Calculated properties

- SrTeO3 in P21/c, Se substituting for Te, 1 in 8: HSE06 unit cell dimension a 6.834 Å, unit-cell parameter b 7.229 Å, unit-cell parameter c 8.673 Å, mean distance between the dopant and its 3 nearest neighbours 1.694 Å, lattice volume change on a per-atom basis -0.725 %
- Nb4Rh4AsP3 in Pm: optB86b-vdW (remark: doubtful: it includes the strain energy of another functional's geometry) E_f -0.81 eV/atom
- SnSi6C in Cm, (010) surface, 5.5 Å film: HSE06 ionization potential (IP) 5.12 eV
- Sr6InAl in I4/mmm, (100) surface, 14.3 Å film: r2SCAN work function 2.74 eV
- η-carbide-type Ti4Cu2O, P(O) center, 1 in 4: r2SCAN density of electronic states g(E) within roughly 0.4 eV on either side of the Fermi level 0.603 states/eV per atom, electron spin polarization in an energy window around EF -12.55 %, net spin magnetic moment per cell 10.16 μB, maximum site-projected spin moment 0.459 μB
- Pd8Zn2Sb in C2/m, (110) face, 3.9 Å film: HSE06 calculated E_gap 0.00 eV
- Ag7Cu3 in P4/mmm: r2SCAN mean atomic volume 15.6 Å³/atom
- WNi2 in P6/mmm, (10-10) face, 14.0 Å film: HISS density of electronic states g(E) within roughly 0.2 eV on either side of the Fermi level 0.612 states/eV per atom
- Rb2TeCl6 (rubidium hexachlorotellurate(IV)) in I4/m, Ga(Te) center, 1 in 4: PBEsol calculated widest gap in the density of states around EF 2.635 eV, calculated E_gap (HOMO-LUMO) 0.000 eV; vs experiment: undoped Rb2TeCl6 (Fm-3m): optical gap 2.38 eV (300 K, diffuse reflectance)
- VSnS2Se2 in P-3m1, In(Sn) center, 1 in 4: HSE06+D3(BJ) (remark: doubtful: the cell isn't fully relaxed) density of electronic states g(E) within roughly 0.4 eV on either side of the Fermi level 0.175 states/eV per atom, electron spin polarization in an energy window around EF 15.73 %, net spin magnetic moment per cell 3.699 μB, maximum site-projected spin moment 1.404 μB
- VPt3, (001)-oriented film, about 9 Å thick ({0001} on the underlying hexagonal axes): r2SCAN (remark: doubtful) total magnetic moment per atom 0.10 Bohr magnetons per atom
- ilmenite-type ZnSnO3 in R-3, Co substituting for Zn, 1 in 8: r2SCAN substitution energy E_sub 1.03 eV
- In4GaAlSb6 in P3m1: PBEsol second-order elastic constant C33 84.34 GPa, second-order elastic constant C44 20.10 GPa, VRH Poisson's ratio 0.287, empirical Vickers hardness estimate 3.375 GPa
- Al2TeSe4 in I4/m: PBEsol second-order elastic constant C13 12.22 GPa, second-order elastic constant C33 89.12 GPa, second-order elastic constant C44 19.68 GPa, VRH Poisson's ratio 0.148, longitudinal wave velocity of the polycrystalline aggregate 3.367 km s⁻¹, vt (polycrystal) 2.163 km s⁻¹
- FrNiBr3 in P63/mmc, Ni(Br)^0 center, 30-atom cell: r2SCAN mean radial shift ⟨Δr⟩ of the defect's first neighbours (negative if inward) 0.154 Å, maximum displacement of a host atom from its unrelaxed position 0.163 Å
- Ni2Sn3 in P63/mmc, (0001) face, 18.5 Å film: r2SCAN average nearest-neighbor distance 2.573 Å, z_max − z_min of the slab's atomic positions 16.68 Å, minimum interatomic distance 2.484 Å
- Sc2Zr3Ni2 in C2/m: PET-OMat-S (machine-learned potential) E_f -0.25 eV/atom
- Tl3OAt in P63/mmc, (10-10) surface, 12.4 Å film: r2SCAN+D4 surface energy 0.19 J m⁻²
- Cu2HgSiSSe3 in Cm, (010) face, 8.0 Å film: r2SCAN ionization potential (IP) 5.78 eV
- K2CdO2 in Pbcn, (010) face, 6.1 Å film: HSE06 (remark: doubtful: the cells may differ in a second way, such as a distortion that only some of them made, so their differences needn't come from the stated change) calculated E_gap 1.55 eV
- Zr6Ti12O in R-3m: HSE06 density of electronic states g(E) within roughly 0.4 eV on either side of the Fermi level 0.695 states/eV per atom
- W2MoGe3Si3 in I4mm, (110) surface, 6.9 Å film: HSE06 calculated E_gap 0.00 eV
- Cu2CdSiS4 in Pmn21, Se(Cu) center, 1 in 8: HSE06 (remark: doubtful: it includes the strain energy of another functional's geometry) substitution energy E_sub 2.89 eV
- MnVP2O8F2 in P-1, neutral O vacancy (site 1 of 4), 28-atom cell: PBEsol net spin magnetic moment per cell 10 μB, maximum site-projected spin moment 3.634 μB